First-principles data

| crystal | symmetry | system | theory | remark | result | experiment |
|---|---|---|---|---|---|---|
| LiCH3S3 | Pna2_1 | - | r²SCAN+D4 | - | volume 18.4 Å³/atom | - |
| CaMnSb2 | I4/mmm | under 8 GPa | PBEsol | - | largest spin moment on one atom 3.132 μB | - |
| high quartz (SiO2) | - | +1.6% (0001) biaxial strain | PET-MAD-S 1.6 (machine-learned potential) | without LO-TO splitting | top optical phonon 1137 cm-1 | unstrained SiO2 (P42/mnm): highest zone-centre phonon = 966.2 cm⁻¹ (Raman) |
| half-Heusler TiCoAs | F-43m | - | PBE | - | energy of formation -0.81 eV/atom | - |
| Pb7GeO8 | Cm | -1% biaxial strain in the (001) plane | rev-vdW-DF2 | - | lattice constant a 5.045 Å; lattice constant b 4.882 Å; lattice constant c 23.87 Å; density 9.327 g/cm³; mean distance to the nearest neighbour 2.192 Å; shortest distance from Ge to its first shell of neighbours 1.897 Å | - |
| Sr2PdO3 | Immm | +2% [001] uniaxial strain | PBEsol | doubtful: the gap is so narrow that the bands may be crossed or inverted | calculated smallest direct gap 0.585 eV | - |
| ordered ZnS0.25Se0.5Te0.25 | P3m1 | - | PBE+D3(BJ) | - | volume 23.2 Å³/atom | - |
| macedonite (PbTiO3) | - | under 4 GPa | AM05 | - | hole mass (harmonic mean over directions) 0.425 m_e | - |
| ordered Sc0.5In0.5N | P3m1 | -1.5% (0001) biaxial strain | B3LYP | - | calculated band gap 2.99 eV | - |
| ordered Ca0.5Sr0.5SnO3 | P4/mmm | under 6 GPa | AM05 | doubtful | hole mass (harmonic mean over directions) 1.006 m_e | - |
| CaMg2As2 | P-3m1 | - | WC | - | bulk modulus 54 GPa | - |
| CoNi4Si10 | R-3m | - | MACE-MPA-0 (machine-learned potential) | - | volume 13.3 Å³/atom | - |
| Hf3Ti2NbN6 | Amm2 | +4.5% [100] uniaxial strain | optB88-vdW | - | density of states within about 0.4 eV of the Fermi level 0.413 states/eV per atom; energy relative to the unstrained cell 32.57 meV/atom; uniaxial stress, positive in tension 19.66 GPa | - |
| Al7PAs6 | Imm2 | -1% biaxial strain in the (001) plane | GFN1-xTB (tight binding) | - | volume 21.4 Å³/atom | - |
| Cd3Zn3TeS2Se3 | P31m | - | PET-OMat-S (machine-learned potential) | - | shear modulus (Hill average) 19.73 GPa; Young's modulus (Hill average) 52.24 GPa; elastic constant C11 74.80 GPa; elastic constant C12 38.36 GPa; elastic constant C13 30.98 GPa; elastic constant C33 96.35 GPa | - |
| ordered MgS0.6Te0.4 | R3m | - | PBE | - | density 2.881 g/cm³; mean distance to the nearest neighbour 2.533 Å; lattice constant a 4.242 Å; lattice constant c 52.46 Å; mean distance from the Mg site to its 4 nearest neighbours 2.614 Å | - |
| AlGa5N6 | Cm | - | PBE | - | mean electron mass 0.20 m_e | - |
| ordered InP0.4As0.6 | Imm2 | -0.75% (010) biaxial strain | HSE06 | - | calculated band gap 0.73 eV | InP0.4As0.6 (alloy, F-43m): band gap = 0.79 eV (film, 77 K, photoluminescence) |
| GaN | - | - | CHGNet 0.3.0 (machine-learned potential) | - | elastic constant C44 63.67 GPa; Poisson's ratio (Hill average) 0.373; Vickers hardness (empirical estimate) 9.695 GPa; longitudinal speed of sound in a polycrystal 7.298 km/s; transverse speed of sound in a polycrystal 3.284 km/s; elastic Debye temperature 486.0 K | C44 = 105 GPa (wurtzite), Poisson's ratio = 0.18 (single crystal, 298 K), Knoop hardness = 10.8 GPa (wurtzite, 300 K), longitudinal speed of sound = 7.799 km/s (single crystal, average of measured single-crystal elastic constants), transverse speed of sound = 4.44 km/s (from the single-crystal elastic constants), Debye temperature = 600 K (wurtzite) |
| V2H | C222 | - | r2SCAN | - | lattice constant a 3.075 Å; lattice constant b 4.352 Å; lattice constant c 4.356 Å; density 5.861 g/cm³; mean distance to the nearest neighbour 1.778 Å; shortest distance from V to its first shell of neighbours 1.778 Å | - |
| V2Ga4O9 | Pbam | - | PBE+U | - | volume 13.1 Å³/atom | - |
| Mo4AlSe8 | R3m | - | SCAN | - | net moment 0.08 μB/atom | - |
| Mg2ZnO3 | P-3m1 | -1.2% biaxial strain in the (0001) plane | PBE0@PBE | - | calculated smallest direct gap 5.718 eV | - |
| Cd2Zn2Se3Te | Cm | -4.5% biaxial strain in the (001) plane | SevenNet-0 (machine-learned potential) | - | volume 26.9 Å³/atom | - |